First-principles data

formula	space group	case	experiment	method	volume [Å³ per atom]
MgCd2HgTe4	P-42m	at 3 GPa	-	HISS	32.3
NiHg	Pm-3m	-	NiHg (P4/mmm): volume = 13.99 Å³/atom (diffraction)	HSE06	15.1
PdNiInSn	F-43m	-	-	PBEsol	16.5
lead tetroxide (Pb<sub>3</sub>O<sub>4</sub>)	Pbam	+1.5% uniaxial strain along [010]	unstrained Pb3O4 (P42/mbc): volume = 18.20 Å³/atom (293 K, diffraction)	LDA	15.9
hexagonal zinc(II) sulfide	-	-	volume = 19.81 Å³/atom (diffraction)	LDA	19.0
Ba3Mg3AsP2H3	R3	-	-	MACE-MPA-0 (machine-learned potential)	21.6
GaCoFe<sub>4</sub>	P4/mmm	-	-	PET-OMat-S (machine-learned potential)	11.8
Ni<sub>2</sub>PtFe<sub>3</sub>	P3m1	-	-	PET-OMat-S (machine-learned potential)	12.4